Calculated properties

crystal & symmetry & system & theory & remark & result & experiment \\
\hline
antiperovskite La3SnC & - & - & r²SCAN+rVV10 & - & magnetic moment 0.00 μB/atom & - \\
Mg5Ta4O15 & P1 & - & DFT-r2SCAN & - & density 6.89 g/cm³; energy above competing phases 49 meV/atom; cohesive energy 6.52 eV/atom & - \\
half-Heusler NbCoSb & F-43m, cubic & - & DFT-r2SCAN & - & spin polarisation of the current, negative for the minority spin 96 %; lowest plasma frequency of any direction 3.02 eV; highest plasma frequency of any direction 3.02 eV; resistivity times mean free path 14.2 10⁻¹⁶ Ω m²; resistivity times mean free path, along the best axis 14.2 10⁻¹⁶ Ω m²; resistivity times mean free path, along the worst axis 14.2 10⁻¹⁶ Ω m² & - \\
MnCo2NiAl4 & R-3m, rhombohedral & - & DFT-r2SCAN & - & formation energy -0.46 eV/atom & - \\
alpha-LiAlO2 & R-3m & - & DFT-PBEsol & - & magnetic moment 0.00 μB/atom & - \\
Ba2La8Al2Sb2O3 & I4/mmm & species: O2 & r²SCAN+rVV10 & - & energy given off on taking up O2 12.34 eV per molecule; mass that the first step takes up as O2 0.8 % & - \\
Mg4Zn2As2Te3 (11-23) surface & P63/mmc, hexagonal & - & r²SCAN+rVV10 & perhaps lowered by a distortion & surface energy 0.71 J/m2 & - \\
CaAlGeN3 & P21 & - & DFT-HSE06 & - & calculated least direct gap 4.63 eV & - \\
CaHg2Cd3F12 (001) surface & Pmm2, orthorhombic & - & r²SCAN+rVV10 & - & surface energy 0.73 J/m2 & - \\
Ir6ZnAl5 & P-3m1 & - & DFT-r2SCAN & - & magnetic moment 0.00 μB/atom & - \\
Zr3Zn17 (211) surface & Im-3, cubic & - & DFT-r2SCAN & - & work function 4.07 eV & - \\
half-Heusler ZrPtSn (100) surface & - & - & RPBE & - & adsorption energy of H by RPBE -0.39 eV & - \\
InAs2O6 & P63, hexagonal & - & DFT-HSE06 & - & calculated least direct gap 4.10 eV; calculated band gap with spin-orbit coupling 4.03 eV; density 4.50 g/cm³; energy above competing phases -20 meV/atom & - \\
Ra3Pb6Te2Se7 & P-31m & (5-1-42) surface & r²SCAN+rVV10 & - & surface energy 0.44 J/m2 & - \\
Sc3Ti3N5 (102) surface & P21/c, monoclinic & - & DFT-r2SCAN & - & surface energy 1.51 J/m2 & - \\
VO(HCO2)2 (001) surface & P4212, tetragonal & - & r²SCAN+U+rVV10 & - & ionization potential 6.56 eV & - \\
Ge3W2MoO12 & C2/m & - & DFT-HSE06 & - & calculated band gap 0.91 eV & - \\
Pt4PbSb3 & P63/mmc, hexagonal & - & revTPSS & - & density 13.26 g/cm³; states at Fermi level 0.45 per eV per atom & - \\
SrCa2Al2N4 & Cc & - & DFT-r2SCAN & - & shear modulus 67 GPa; Young's modulus 168 GPa & - \\
niobium indium carbide MAX phase & P63/mmc, hexagonal & - & r²SCAN+rVV10 & - & volume 15.7 Å³/atom & - \\
CsSc2PaS4 & P-6m2, hexagonal & - & DFT-r2SCAN & - & density 5.39 g/cm³; energy above competing phases 42 meV/atom; cohesive energy 5.27 eV/atom; states at Fermi level 0.71 per eV per atom & - \\
Mg5Tl2In12Si5Sb2As2P20 & C2, monoclinic & - & DFT-r2SCAN & - & energy above competing phases 26 meV/atom & - \\
V7Te10 (20-1) surface & C2/m, monoclinic & - & r²SCAN+rVV10 & - & surface energy 0.40 J/m2 & - \\
zircon-type scandium vanadate & - & ion: H, by: interstitial, directions: 1 & r²SCAN (on a learned potential's structures, which DFT didn't relax again where its forces were small, with any size correction from that potential's own relaxations) & - & migration barrier for interstitial H along the easiest path 0.42 eV & - \\
V12ReOs3 & Pm-3m, cubic & - & DFT-PBEsol & - & formation energy -0.34 eV/atom & - \\
KTh2Te3 (0001) surface & P-3m1, trigonal & - & DFT-r2SCAN & - & surface energy 0.40 J/m2 & - \\
MgAl2Te4 & P63mc & - & rev-vdW-DF2 & - & volume 31.1 Å³/atom & - \\
silicon triboride & Imma, orthorhombic & - & DFT-HSE06 & - & calculated least direct gap 2.18 eV; density 2.48 g/cm³; energy above competing phases -38 meV/atom & band gap = 2.0 eV (diffuse reflectance), density = 2.52 g/cm³ (orthorhombic) \\
Co2IrPd4 & Amm2 & - & DFT-r2SCAN & - & formation energy 0.08 eV/atom & - \\
BaHfN2 & P4/nmm & - & DFT-HSE06 & - & calculated band gap 2.24 eV & band gap = 2.17 eV (polycrystal, optical absorption edge) \\
LaSm2Co & Pnma, orthorhombic & - & DFT-r2SCAN & - & density 7.38 g/cm³; states at Fermi level 0.73 per eV per atom & - \\
Mn4IrB5 & Cmcm, orthorhombic & - & a learned potential, on a structure that the potential relaxed and DFT didn't & - & volume by a learned potential, on a structure that it relaxed and DFT didn't 8.78 Å³ per atom; formation energy by a learned potential, on a structure that it relaxed and DFT didn't -0.312 eV per atom; energy above rivals by a learned potential, on a structure that it relaxed and DFT didn't 71 meV per atom & - \\